Within DFT (PBEsol), Sr3PbTe4 (Pm-3m) is found to have a transverse speed of sound in a polycrystal of 1.920 km/s and an elastic Debye temperature of 193.1 K.

Within PBEsol on HSE06 bands with spin–orbit coupling, zincblende zinc selenide (F-43m) (under biaxial strain of -0.8% in the (001) plane) is found to have an electron mobility at 300 K (mean over directions) of 805.0 cm²/(V s), an electron mobility at 300 K (in the strained plane, on average) of 804.6 cm²/(V s), an electron mobility at 300 K (normal to the strained plane) of 805.9 cm²/(V s), a hole mobility at 300 K (mean over directions) of 83.53 cm²/(V s), a hole mobility at 300 K (in the strained plane, on average) of 89.22 cm²/(V s) and a hole mobility at 300 K (normal to the strained plane) of 72.15 cm²/(V s). Experimentally, ZnSe (F-43m) has a hole mobility of 28 cm²/(V s) (300 K, undoped). Experimentally, unstrained ZnSe (F-43m) has an electron mobility of 0.054 m²/(V s) (300 K, Hall mobility, highest value).

Within DFT-LDA, MoWC2 (P-3m1) is found to have a volume of 10.2 Å³/atom.

Within DFT (PBE), copper vanadium selenide (P-43m) is found to have a theoretical band gap of 0.81 eV.

W2IrPt (Pmm2) was studied in r2SCAN meta-GGA (remark: without LO-TO splitting), where its top optical phonon equals 190 cm-1.

rocksalt tantalum carbide (+1% biaxial strain parallel to (001), zero out-of-plane strain) was studied in r2SCAN meta-GGA, where its resistivity times mean free path, ρλ (in the basal plane) equals 7.095 10⁻¹⁶ Ω m², its resistivity times mean free path, ρλ (along c) equals 7.097 10⁻¹⁶ Ω m², its energy relative to the unstrained cell equals 6.078 meV/atom and its mean in-plane stress, positive in tension equals 8.550 GPa.

Li2IBr (P4/mmm) was studied in PET-OMAD-S (machine-learned potential), where its volume equals 23.0 Å³/atom.

MgZnO2 (P-6m2) (-1% biaxial strain in the (0001) plane) was studied in DFT (PBEsol), where its lattice constant a equals 3.440 Å, its lattice constant c equals 4.321 Å, its density equals 4.562 g/cm³, its mean distance to the nearest neighbour equals 1.986 Å, its shortest distance from O to its first shell of neighbours equals 1.986 Å and its longest distance from O to its first shell of neighbours equals 2.161 Å.

Within DFT (PBEsol), rutile zinc fluoride (P4_2/mnm) is found to have an elastic constant C44 of 34.48 GPa, a highest zone-centre vibration of the computed cell of 507.4 cm⁻¹, a Poisson's ratio (Hill average) of 0.356, a longitudinal speed of sound in a polycrystal of 5.698 km/s, a transverse speed of sound in a polycrystal of 2.694 km/s and an elastic Debye temperature of 398.0 K. Experimentally, it has a C44 of 39.5 GPa, a Poisson's ratio of 0.341 (rutile, 298 K, Hill average of single-crystal constants, ultrasonic pulse), a longitudinal speed of sound of 5.737 km/s (rutile, 298 K, Hill average of single-crystal constants, ultrasonic pulse), a transverse speed of sound of 2.82 km/s (rutile, 296 K, isotropic Hill average from single-crystal elastic constants, ultrasonic pulse) and a Debye temperature of 294 K (rutile, from Moessbauer effect, Zn-67 Moessbauer).

Within DFT (PBEsol), Au2CuIn (P-6m2) is found to have a lowest optical phonon at the zone centre (negative if imaginary) of 45.22 cm⁻¹.

Within PET-OMAD-S (machine-learned potential), B3N2P (Imm2) is found to have a lowest optical phonon at the zone centre (negative if imaginary) of 369.2 cm⁻¹.

Within DFT (PBEsol), KLiF2 (P4/mmm) (remark: doubtful: the cell and its end members may not have kept one structure) is found to have an energy of mixing from LiF and KF in the Fm-3m structure of 276.8 meV/atom.

Within DFT (PBEsol), NbAl (P-3m1) is found to have a volume of 17.0 Å³/atom.

B2PSb (P-4m2) (at 6 GPa) was studied in DFT-LDA, where its mean electron mass equals 0.31 m_e.

Within DFT (PBEsol), beta-tin (under biaxial strain of +1.5% in the (001) plane) is found to have a lattice constant a of 5.912 Å, a lattice constant c of 3.135 Å, a density of 7.195 g/cm³, a mean distance to the nearest neighbour of 3.058 Å, a shortest distance from Sn to its first shell of neighbours of 3.058 Å and a longest distance from Sn to its first shell of neighbours of 3.135 Å. Experiment gives unstrained Sn (white, tetragonal, I41/amd) a density of 7.31 g/cm³ (298 K). Experiment gives unstrained Sn (β tetragonal, I41/amd) a = 5.831 Å.

hcp ruthenium (P6_3/mmc) was studied in DFT-LDA, where its density of states within about 0.2 eV of the Fermi level equals 0.742 states/eV per atom and its mean Fermi velocity equals 7.227 10⁵ m/s.

Within r2SCAN meta-GGA, rock-salt RbH (Fm-3m) is found to have a hole mass (harmonic mean over directions) of 0.990 m_e.

Within DFT (PBE), rutile tin dioxide (P4_2/mnm) (at 1.5 GPa) is found to have a mean electron mass of 0.19 m_e. Experimentally, SnO2 (P42/mnm) at ambient pressure has an electron mass of 0.3 m_e (density-of-states).

SiGeO4 (Cmmm) was studied in DFT (PBE), where its hole mass (harmonic mean over directions) equals 1.299 m_e.

CdZnSe2 (P-4m2) was studied in Stillinger-Weber (force field), where its volume equals 25.1 Å³/atom.

B1 sodium fluoride was studied in DFT (PBE), where its volume equals 13.1 Å³/atom. In experiments on it, the volume is 12.49 Å³/atom (341 K, diffraction).

Within revPBE, TiTaAl2 (I4/mmm) is found to have a density of states within about 0.2 eV of the Fermi level of 0.614 states/eV per atom and a mean Fermi velocity of 4.323 10⁵ m/s.

cubic boron arsenide (under biaxial strain of +1.6% in the (111) plane) was studied in GFN1-xTB (tight binding), where its theoretical smallest direct gap equals 3.219 eV. In the lab, unstrained BAs (F-43m) shows a smallest direct gap of 4.12 eV (298 K, ellipsometry).

TiSiC2 (P-4m2) was studied in DFT (PBEsol), where its hole mass (harmonic mean over directions) equals 1.201 m_e, its shear modulus (Hill average) equals 56.72 GPa, its Young's modulus (Hill average) equals 154.8 GPa, its elastic constant C11 equals 357.9 GPa and its elastic constant C12 equals 69.01 GPa.